r²SCAN predicts that Cd3TeS2 (space group #36) (+3.6% axial strain in the [100] direction) has an average volume per atom of 28.6 Å³ per atom.
PET-OMat-S (machine-learned potential) gives LiInSe2 (space group R-3m) an average volume per atom of 22.2 Å³ per atom.
GGA-PBEsol gives TiTa (space group P-3m1) an average volume per atom of 17.4 Å³ per atom.
GFN1-xTB (tight binding) gives SnPbSi6 (space group R3m) (-0.5% biaxial strain in the (0001) plane) an average volume per atom of 24.5 Å³ per atom.
PET-OMat-S+D3(BJ) (machine-learned potential) gives LiAuS (space group Fddd) (+2% biaxial strain in the (100) plane) an average volume per atom of 18.4 Å³ per atom. In the lab, unstrained LiAuS (Fddd) shows a volume of 18.69 Å³/atom (153 K, diffraction).
GGA-PBEsol predicts that NbHf3S8 (space group #221) (at 4.5 GPa) has an average volume per atom of 18.4 Å³ per atom.
GFN1-xTB (tight binding) predicts that InAl3P4 (space group #215) (P-42m configuration) has an average volume per atom of 22.6 Å³ per atom.
PET-OMat-S (machine-learned potential) predicts that ZrCr3N4 (space group Cmmm) (remark: not the ground state) has an average volume per atom of 9.8 Å³ per atom.
revPBE+D3(BJ) gives In2Ge2O7 (space group Fd-3m) (at 3 GPa) an average volume per atom of 10.7 Å³ per atom. Experimentally, In2Ge2O7 (C2/m) at ambient pressure has a volume of 12.54 Å³/atom (diffraction).
AM05 gives CuO (space group P42/mmc) (+2% uniaxial strain along [110]) an average volume per atom of 10.8 Å³ per atom. Experimentally, unstrained CuO (C2/c) has a volume of 10.13 Å³/atom (diffraction).
GGA-PBE predicts that Pb3HfSn2O9 (space group Cmmm) has an average volume per atom of 14.3 Å³ per atom.
MACE-MPA-0 (machine-learned potential) predicts that GaAl2 (space group I4/mmm) has an average volume per atom of 16.9 Å³ per atom.
GGA-PBEsol predicts that kesterite-type ZnAg2GeS4 has an average volume per atom of 20.9 Å³ per atom.
PET-OMat-S (machine-learned potential) gives Pt4GeSi3 (space group #6) an average volume per atom of 15.7 Å³ per atom.
PET-OMat-S (machine-learned potential) predicts that Ti3ZrSi4 (space group #6) has an average volume per atom of 15.7 Å³ per atom.
GGA-PBE gives Nb4Hf3 (space group #42) (-0.5% axial strain in the [010] direction) an average volume per atom of 19.7 Å³ per atom.
PBE+U predicts that Ni2SrO4 (space group #62) has an average volume per atom of 11.1 Å³ per atom.
rSCAN gives MoNbCN (space group #5) (under biaxial strain of -3% in the (001) plane) an average volume per atom of 10.2 Å³ per atom.
PET-OMAD-S (machine-learned potential) gives CuRh2Se4 (space group Fd-3m) (at 15 GPa) an average volume per atom of 17.0 Å³ per atom.
GGA-PBEsol predicts that Ag2In2Si (space group Cm) (at 4 GPa) has an average volume per atom of 18.4 Å³ per atom.
GGA-PBEsol gives PbSi4Ge5 (space group #119) an average volume per atom of 22.9 Å³ per atom.
PBEsol+D3(BJ) gives Ga3NP2 (space group P3m1) an average volume per atom of 17.0 Å³ per atom.
GGA-PBE predicts that AlMnGd2O6 (space group #148) has an average volume per atom of 11.1 Å³ per atom.
r²SCAN predicts that zirconium(III) nitride (space group #194) (under biaxial strain of +1.5% in the (0001) plane) has an average volume per atom of 12.4 Å³ per atom. Experimentally, unstrained ZrN (Fm-3m) has a volume of 11.99 Å³/atom (diffraction).
GGA-PBE gives In2SbP (space group #115) an average volume per atom of 31.2 Å³ per atom.
GGA-PBEsol predicts that Zn3Be2S4Se (space group #160) (+1.6% axial strain in the [11-20] direction) has an average volume per atom of 17.9 Å³ per atom.
DFT-LDA gives Al2InSb2As (space group #156) an average volume per atom of 28.0 Å³ per atom.
PBE+U predicts that TiSrBaO4 (space group #107) has an average volume per atom of 14.9 Å³ per atom.
PET-OMat-S (machine-learned potential) gives PdPtSi2 (space group #26) an average volume per atom of 15.2 Å³ per atom.
SevenNet-0 (machine-learned potential) gives MnFeNi2 (space group Pmmm) (+2.4% biaxial strain in the (001) plane) (remark: not the ground state) an average volume per atom of 11.7 Å³ per atom.
PET-OMAD-S+D3(BJ) (machine-learned potential) predicts that Ga2In3ScP6 (space group #8) has an average volume per atom of 22.9 Å³ per atom.
EAM (force field) predicts that Ni2CoFe (space group #216) has an average volume per atom of 11.3 Å³ per atom.